Computed values

According to PBEsol, Ru3Rh (space group Imm2) has a cell volume per atom of 13 A^3/atom.
According to HSE06, Al21SiP11As9 (space group P3) has a calculated largest energy gap near the Fermi level of 1.820 eV and a calculated gap between the highest occupied and lowest unoccupied levels of 0.000 eV.
According to LDA (VWN), a (110)-oriented Mg2GeSiN4 surface (space group Pmn21) (d_slab = 8.4 Å) (remark: doubtful: it includes the strain energy of another functional's geometry) has a surface formation energy of 1.8 J/m2.
At the PBEsol level, a (010)-oriented MnFe2Co3 surface (space group Cmmm) (d_slab = 6.0 Å) shows a surface formation energy of 2.6 J/m2.
At the rev-vdW-DF2 level, Ti3Te2Se (space group C2/m) (remark: doubtful: it relaxed to a cell whose proportions differ from the given one's by over 8%) shows a DOS within ~0.4 eV of EF of 0.781 states/eV per atom and an energy of mixing ΔE_mix (reference states: TiTe and TiSe, both in space group P4/nmm) of 9.370 meV atom⁻¹.
At the EAM (force field) level, Co4PdNi3 (space group C2/m) (remark: without LO-TO splitting) shows a highest phonon wavenumber at q = 0 (without LO–TO splitting) of 303 cm⁻¹.
According to N12, a Cr_Co center (site 2 of 2) in Co2B2O5 (space group P-1) (1 of 8 replaced) has a total spin moment ms of the cell of 23 μ_B and a maximum atom-resolved spin moment of 2.738 μ_B.
At the HSE06 level, the (110) surface of RhNiCuGa (space group F-43m) (4.1 Å film) (remark: doubtful: it includes the strain energy of another functional's geometry) shows a surface formation energy of 1.8 J/m2.
At the r2SCAN level, a Lu_La center in LaPtAuAl5 (space group Imm2) (1 of 4 replaced) shows a cell length a of 4.110 Å, a lattice constant b of 7.356 Å, a lattice constant c of 9.862 Å, a mean dopant–neighbour distance over the 18 closest atoms of 3.450 Å and a relative variation of the volume per atom of -1.465 %.
At the HISS level, a (11-20)-oriented Ge5Si4C surface (space group R3m) (d_slab = 7.6 Å) shows a CBM depth below vacuum of 4.6 eV.
According to HSE06, the (001) surface of Y2InN (space group Cmcm) (12.0 Å film) has a WF of 3.0 eV.
At the PBEsol level, tavorite FeSO4F (space group C2/c) (remark: not the ground state) shows a maximum atom-resolved spin moment of 3.982 μ_B. When FeSO4F (C2/c) is measured, the ordered moment is 4.32 μB (for Fe, at 2 K, by neutron diffraction).
At the r2SCAN level, a (100)-oriented Sr2Sb surface (space group I4/mmm) (d_slab = 4.9 Å) shows an ionization potential of 2.3 eV.
At the r2SCAN level, CsSnF2Br (space group Cm) (remark: doubtful: it includes the strain energy of another functional's geometry) shows a heat of formation of -2.3 eV atom⁻¹.
According to PET-OMat-S (machine-learned potential), La3Fe2N3P2 (space group I4/mmm) has a bulk modulus K of 147 GPa.
According to HSE06, a (11-20)-oriented ε-W2C surface (d_slab = 7.8 Å) has a calculated band gap of 0.0 eV. Measurements on bulk W2C (orthorhombic, Pbcn) find a band gap of 0 eV (metallic, no gap).
According to r²SCAN+D4, Hg2SiTe4 (space group I-42m) has a calculated largest energy gap near the Fermi level of 1.010 eV and a calculated gap between the highest occupied and lowest unoccupied levels of 1.010 eV.
According to r2SCAN, a (010)-oriented Ni3Sb2As2 surface (space group P21/c) (d_slab = 15.9 Å) has an average nearest-neighbor distance of 2.378 Å, a slab thickness d between the centres of the outermost atoms of 14.69 Å and a minimum nearest-neighbour distance of 2.267 Å.
At the rMS-RPBEl level, a (001)-oriented film of Pt6Ni2Al (about 8 Å thick, orientation given in the ordered crystal's axes, with rhodium in place of the outermost platinum) shows a WF of 4.5 eV.
According to HSE06, a Vac_Y× center in YAuBi2 (space group C2/m) (32-atom supercell, elemental reference states) (remark: doubtful: it includes the strain energy of another functional's geometry) has an E_f of 2.8 eV.
According to HLE16, Mg8S6TeSe (space group I-42m) has an extinction coefficient κ (λ = 193 nm) of 1.084, a directionally averaged long-wavelength refractive index of 1.863 and a Δn (ne − no) of -0.004.
At the HSEsol level, Pt7Zn2 (space group P-31m) shows a cell volume per atom of 14 A^3/atom.
According to HSE06, a (110)-oriented IrNiCuAl surface (space group F-43m) (d_slab = 8.2 Å) has a WF of 4.9 eV.
At the PBEsol+D3(BJ) level, Rb5CuO2Te (space group P4/mmm) shows a cell volume per atom of 30 A^3/atom.